When indium(III) fluoride (InF3) (R-3c) is calculated with GGA-PBE, the average electron effective mass is 0.49 m₀.
When Ti2CN (R-3m) is calculated with PET-OMat-S (machine-learned potential), the volume is 10 Å^3/atom.
We ran r2SCAN meta-GGA on Sn3Ag (P-3m1) (on the lattice of AgIn3) and found that its calculated energy band gap is 0.0 eV.
We ran GFN1-xTB (tight binding) on NiSi2 (Fm-3m) (at 4 GPa) (remark: without LO-TO splitting) and found that its highest optical phonon frequency at Γ is 220 cm-1.
We ran r2SCAN meta-GGA on niobium(IV) carbide (NbC) (P-6m2) and found that its (ρλ)_ab is 6.571 10⁻¹⁶ Ω m² and its ρ × λ parallel to the c axis is 8.920 10⁻¹⁶ Ω m².
We ran GGA-PBEsol on Al2IrLi (Fm-3m) and found that its bulk modulus B is 146 GPa.
When W (Im-3m) is measured, the volume is 15.85 Å³/atom (298 K, diffraction). We ran RPBE on tungsten (W) and found that its volume is 16 Å^3/atom.
We ran GGA-PBEsol on KLiTe (P4/nmm) (at 4 GPa) and found that its volume strain ε_V is -12.80 %.
When CsCl-type HgLu (Pm-3m) is calculated with LDA+SOC, the density of states N(E) averaged over approximately E_F ± 0.2 eV is 0.785 states/eV per atom and the ⟨v_F⟩ is 4.505 10⁵ m/s.
We ran HSE06@PBE on AlYN2 (P3m1) and found that its calculated lowest direct band-gap energy E_dir is 3.580 eV.
We ran mBJ on rutile SnO2 (P42/mnm) and found that its m_h* (harmonic average over directions) is 1.915 m₀.
When WVHfC2 (R3m) is calculated with r2SCAN meta-GGA (remark: without LO-TO splitting), the highest optical phonon frequency at Γ is 675 cm-1.
When δ-TiH2 (Fm-3m) is calculated with r2SCAN meta-GGA, the density of states N(E) averaged over approximately E_F ± 0.2 eV is 0.542 states/eV per atom, the ⟨v_F⟩ is 2.007 10⁵ m/s, the unscreened plasma energy averaged over polarisation directions is 3.001 eV and the direction-averaged ρλ is 10.72 10⁻¹⁶ Ω m².
When NaNCS (R3m) is calculated with GGA-PBEsol (remark: doubtful: the cell is unstable against strain in DFT), the c11 is 20.27 GPa, the c12 is 13.60 GPa, the c13 is 15.73 GPa, the c33 is 60.41 GPa and the c44 is -4.64 GPa.
In the lab, PdCd (P4/mmm) shows a volume of 16.64 Å³/atom (diffraction). When PdCd (P4/mmm) is calculated with r2SCAN meta-GGA, the volume is 17 Å^3/atom.
We ran GGA-PBEsol on ordered Ga0.5Al0.5N (P3m1) (+2% biaxial strain in the (11-20) plane) and found that its bulk modulus B is 173 GPa.
As measured, unstrained SiC (β (cubic, 3C), F-43m) has a band gap of 2.3 eV. We ran GGA-PBE on 3C-SiC (F-43m) (+0.5% biaxial strain in the (001) plane) and found that its calculated energy band gap is 1.3 eV.
When Zn2CaP2 (P-3m1) (-3% uniaxial strain along [0001]) is calculated with BLYP, the m_h* (harmonic average over directions) is 0.262 m₀, the total energy per atom referenced to zero strain is 6.447 meV/atom and the uniaxial tensile stress (negative in compression) is -3.283 GPa.
We ran GFN1-xTB (tight binding) on fluorite-type cobalt disilicide (+1% uniaxial strain along [110]) and found that its min. optical phonon freq. at Γ (imag. as negative) is 297.9 cm-1.
Experimentally, unstrained Ga3Ti (tetragonal, I4/mmm) has a band gap of 0 eV (a metal, no gap). We ran LAK on D022-Ga3Ti (I4/mmm) (on the lattice of TiAl3) and found that its calculated energy band gap is 0.0 eV.
We ran LDA (VWN)+SOC on L21 InNi2Zr and found that its calculated energy band gap is 0.0 eV.
In the lab, YAu (Pm-3m) shows a volume of 22.54 Å³/atom (diffraction). When B2 YAu is calculated with AM05, the volume is 22 Å^3/atom.
When AlZrHfN3 (I4mm) is calculated with GGA-PBEsol, the min. optical phonon freq. at Γ (imag. as negative) is 96.27 cm-1, the e-ph resistivity at 300 K (I ∥ ab) is 12.35 micro-ohm cm, the c-axis resistivity due to electron-phonon scattering at 300 K is 144.9 micro-ohm cm, the EPC constant λ is 0.531 and the electron mean free path λ (300 K) is 7.655 nm.
We ran r2SCAN meta-GGA on TaSi2C3 (P3m1) and found that its calculated energy band gap is 0.0 eV.
In experiments on AlP (zincblende, F-43m) at ambient pressure, the band gap is 2.45 eV (298 K, indirect). When zinc blende aluminium phosphide (at 1.5 GPa) is calculated with HSE06 hybrid DFT, the calculated energy band gap is 2.3 eV.
When Heusler LiPd2Ge (Fm-3m) is calculated with GGA-PBEsol, the density of states N(E) averaged over approximately E_F ± 0.2 eV is 0.445 states/eV per atom and the ⟨v_F⟩ is 7.158 10⁵ m/s.
We ran GGA-PBE on NiTiGe half-Heusler and found that its formation energy from the elements is -0.7 eV/atom.
When ordered Zr0.5Hf0.5N (R-3m) (on the lattice of ZrTiN2) is calculated with GGA-PBEsol, the elastic Debye temperature θ_D is 634.8 K.
When zinc blende boron phosphide (+3.38% shear strain between [110] and [001]) is calculated with GGA-PBEsol, the average nearest-neighbour interatomic distance is 1.938 Å, the minimum distance from B to its nearest neighbors is 1.938 Å and the longest B bond length in the first coordination shell is 1.978 Å.
We ran r2SCAN meta-GGA on Mo2WTa (F-43m) (remark: without LO-TO splitting) and found that its highest optical phonon frequency at Γ is 236 cm-1.
When cubic perovskite cesium calcium chloride is calculated with GGA-PBEsol, the calculated energy band gap is 5.4 eV.
When TiSiC2 (P-4m2) is calculated with GW (G₀W₀@PBE), the calculated lowest direct band-gap energy E_dir is 0.855 eV.